Simulation summary

According to r2SCAN+rVV10, CaNa2S2 [Pbcn] has a theoretical VBM–CBM gap of 3.28 eV. According to HSE06, As4Te3 [R-3m] has a bandgap calculated with the HSE06 hybrid functional of 0.00 eV. At the r²SCAN level, LiLuSe2 [R-3m] shows a calculated density of 6.34 g/cm3 and an energy relative to the most stable decomposition products of -62 meV atom⁻¹. According to HSE06, WLu2O6 [C2/c] has a formation energy from the elements of -3.05 eV per atom. According to HSE06, ZrCu3CsS4 [C2221] has a theoretical minimum direct band gap of 2.89 eV. At the r2SCAN+U level, Sr2CrVO6 [Fm-3m] shows a largest site-resolved magnetic moment of 2.26 μ_B, a magnetization of 0.00 T and an energy of the lowest non-ferromagnetic order relative to the ferromagnetic state of -56.1 meV per magnetic atom. At the r2SCAN+rVV10 level, BaMn(CO3)F2 [P63/m] shows a K_0 of 73 GPa. At the r2SCANh level, AgLi3S2 [I-42d] shows a theoretical minimum direct band gap of 3.14 eV, a calculated density of 3.23 g/cm3 and an energy relative to the most stable decomposition products of 19 meV atom⁻¹. At the PBE level, ZnLa2Si3 [P6/mmm] shows a magnetization M of 0.00 Bohr magnetons per atom. At the r2SCAN+U level, CrSr2Cl6 [C2] shows a formation energy from the elements of -2.29 eV per atom. At the AFQMC on the volume (against r2SCAN) level, Zr2SrBaO6 [I-42m] shows an auxiliary-field quantum Monte Carlo correction to the volume of -0.8 %. According to r²SCAN, Zn2C [Pn-3m] has a formation energy from the elements of 0.56 eV per atom. According to PBE+D3, C7H5N3S2 [P1] has a magnetization M of 0.00 Bohr magnetons per atom. At the r2SCAN+rVV10 level, TaOF3 [P212121] shows a calculated density of 5.81 g/cm3, an energy relative to the most stable decomposition products of 125 meV atom⁻¹ and a cohesive energy of 6.09 eV per atom. According to r²SCAN, PaLiO3 [Immm] has a calculated density of 7.94 g/cm3 and a cohesive energy of 6.62 eV per atom. According to r²SCAN, ScZnAl [Imma] has a magnetization M of 0.00 Bohr magnetons per atom. At the r²SCAN level, Cd2Sr [P6/mmm] shows a V/N of 29.6 Å^3/atom. Measurements on Cd2Sr (Imma) find a volume of 28.46 Å³/atom (diffraction). At the r2SCAN+U level, OsMnCa2O6 [P21/c] shows a formation energy from the elements of -2.38 eV per atom. According to r²SCAN, LiTl [Pm-3m] has a V/N of 20.5 Å^3/atom. As measured, it has a volume of 20.32 Å³/atom (diffraction). At the r2SCAN+U level, Fe4YO6 [R-3m] shows a magnetization M of 0.00 Bohr magnetons per atom. At the HSEsol level, Mg3CuLuS5 [P3m1] shows a V/N of 18.2 Å^3/atom. According to HSE06, AgSbS2 [Fd-3m] has a formation energy from the elements of -0.16 eV per atom. When AgSbS2 (phase not stated) is measured, the formation enthalpy is -103 kJ/mol (298 K, EMF). According to r²SCAN, Li4GeO4 [P-421c] has a calculated density of 3.29 g/cm3, an energy relative to the most stable decomposition products of 80 meV atom⁻¹ and a cohesive energy of 4.46 eV per atom. At the HSE06 level, ZrMg2I6 [P21/m] shows a theoretical VBM–CBM gap of 0.67 eV.